At the r²SCAN+rVV10 level, WMoSe$_2$Te$_2$ (P3m1) shows a calculated minimum direct band gap of 1.297 eV.
At the DFT-PBEsol level, Cr$_2$Tl (I4/mmm) shows a C$_{13}$ of 141.9 GPa, a C$_{33}$ of 182.1 GPa, a C$_{44}$ of 83.37 GPa, a Poisson's ratio (Voigt–Reuss–Hill average) of 0.315, an isotropic aggregate V$_P$ of 4.751 km s⁻¹ and a polycrystalline transverse sound velocity of 2.469 km s⁻¹.
At the AM05 level, RuCo$_2$ (P$\bar{3}$m1) (on the lattice of RuIr2) shows a net spin moment of 1.3 μB per atom.
At the BLYP level, alpha-Na$_2$MoO$_4$ (-1% biaxial strain in the (001) plane) shows a volume of 14 Å3/atom. When unstrained Na2MoO4 (Fd-3m) is measured, the volume is 13.50 Å³/atom (298 K, diffraction).
At the GLLB-SC level, ordered Ge$_{0.25}$Si$_{0.75}$O$_2$ (P2/m) shows a calculated energy gap of 6.4 eV.
At the DFT-PBE level, Sr5Sb3O12 (P-1) (+0.8% uniaxial strain along [010]) shows a DOS within ~0.4 eV of E$_F$ of 0.097 states/eV per atom, a strain energy of 0.348 meV per atom and a uniaxial stress σ (positive in tension) of 1.052 GPa.
According to PBE+D3(BJ), SnGe$_2$SiO$_8$ (Imm2) (remark: doubtful: it includes the strain energy of another functional's geometry) has an enthalpy of formation of -1.9 eV atom⁻¹.
According to DFT (LDA), ZrN (P6$_3$/mmc) (-3% biaxial strain in the (0001) plane) has a volume of 11 Å3/atom. As measured, unstrained ZrN (Fm-3m) has a volume of 11.99 Å³/atom (diffraction).
According to DFT-PBE, CrVO$_4$ (Cmmm) (-3% uniaxial strain along [001]) has a calculated energy gap of 0.0 eV. When unstrained CrVO4 (orthorhombic CrVO4-type (phase III), Cmcm) is measured, the band gap is 2.62 eV (powder, 300 K, optical absorption).
At the SevenNet-0 (machine-learned potential) level, BiGaO3 (R-3c) (on the lattice of InGaO3) shows a lowest optical phonon frequency at Γ (imaginary shown as negative) of -157.1 cm⁻¹.
At the r²SCAN+D4 level, Mg$_2$ZnO$_3$ (P$\bar{3}$m1) (-1.6% uniaxial strain along [0001]) shows an ε$_s$ of 13.
At the DFT (LDA) level, TaAsCl (P$\bar{6}$m2) shows a volume of 19 Å3/atom.
According to DFT-PBE, AuAlO2 (R-3m) has a lowest optical phonon frequency at Γ (imaginary shown as negative) of 119.5 cm⁻¹, a mean high-frequency relative permittivity of 8.167, a n$_∞$ (orientational average) of 2.858 and a birefringence Δn (n$_e$ − n$_o$) of -0.615.
At the MEAM (force field) level, hcp Y (P63/mmc) (at 4 GPa) shows a volume of 31 Å3/atom. Experimentally, Y (P63/mmc) at ambient pressure has a volume of 33.79 Å³/atom (diffraction).
At the DFT-PBEsol level, SbP$_5$As$_6$ (Cm) shows a DOS within ~0.4 eV of E$_F$ of 0.160 states/eV per atom.
According to DFT-PBEsol, NiMoSi (P$\bar{6}$2m) (at 3 GPa) has a volume of 13 Å3/atom.
At the DFT (r2SCAN) level, Ti2N2O (Cmc21) (remark: doubtful) shows a direction-averaged hole mass m$_h$ (harmonic mean) of 1.820 mₑ.
At the WC level, a sheet of In3Al2GaSe6 (+1.5% biaxial strain in its plane) shows a calculated minimum direct band gap of 1.723 eV.
According to DFT-PBE, SrBiFeMnO$_6$ (R3) (-1.5% uniaxial strain along [0001]) has a volume of 12 Å3/atom.
According to DFT-PBEsol, Ba3ZrHf2O9 (P4/mmm) has a theoretical density of 7.684 g/cm3, an average nearest-neighbour interatomic distance of 2.252 Å, an a-axis length of 4.166 Å, a c-axis lattice parameter of 12.50 Å and a mean distance d$_{avg}$ of the 6 nearest atoms from the Hf site of 2.080 Å.
According to MACE-MPA-0 (machine-learned potential), Ta$_2$MoSi$_6$ (C222) (remark: without LO-TO splitting) has a highest-frequency Γ mode without LO–TO splitting of 402 cm⁻¹.
According to rigid-ion Morse (force field), ZrSnGe$_4$Si$_2$O$_{16}$ (Cm) (-0.8% uniaxial strain along [001]) has a strain energy of 0.653 meV per atom and a uniaxial stress σ (positive in tension) of -2.671 GPa.
At the DFT-PBE level, wurtzite InP (P63mc) shows a volume of 26 Å3/atom. In the lab, InP (F-43m) shows a volume of 25.41 Å³/atom (diffraction).
According to DFT-PBE, ordered NbAs$_{0.5}$P$_{0.5}$ (Pc) (-1.5% biaxial strain in the (001) plane) has a maximum distance from As to its first-shell neighbors of 2.599 Å and an out-of-plane strain ε$_⊥$ for the (001) orientation of 1.536 %.